DFT results

PBEsol run on In3Al4P3As4 [R3m, rhombohedral] finished: volume = 24 Å^3/atom
PBEsol run on AlW3 [Fm-3m, cubic] finished: volume = 15 Å^3/atom
LDA run on Sc2Ge2Te5 [P-3m1, trigonal] finished: harmonic mean of the directional hole effective masses = 0.814 m₀
PBE+U run on K2CaNiF6 [P4/mmm] finished: volume = 16 Å^3/atom
r²SCAN run on HfRu2TiO8 [Pm, monoclinic], at 8 GPa (remark: doubtful: the average over energy may be far from the value at the Fermi level itself, and can even change the other way) finished: average DOS within approximately ±0.4 eV of the Fermi level = 0.485 states/eV per atom
SCAN run on LiF [Fm-3m] finished: volume = 8 Å^3/atom [experimental value: volume = 8.17 Å³/atom (diffraction)]
MACE-MPA-0 (machine-learned potential) run on CdHg3SeTe3 [P4/mmm, tetragonal] finished: ΔHf = -0.1 eV per atom
HSE06@PBE run on MgCdCl4, 2D sheet, in-plane εxx = εyy = -0.75% finished: calculated band gap = 5.8 eV
PBEsol run on HfSnSi2O8 [Pm, monoclinic], (001) plane strained biaxially by +2% finished: distance from Si to its farthest first-shell neighbor = 1.941 Å, lattice strain Δd/d0 of the (001) planes = -2.127 %
SCAN run on TaNbN2 [P-6m2, hexagonal] finished: average DOS within approximately ±0.2 eV of the Fermi level = 0.051 states/eV per atom
MACE-MPA-0 (machine-learned potential) run on TlPbBr3 [Pm-3m, cubic] (remark: without LO-TO splitting) finished: top zone-centre optical mode = 94 cm⁻¹
PBE run on ScSn2NbO6 [Amm2, orthorhombic] finished: ΔHf = -2.3 eV per atom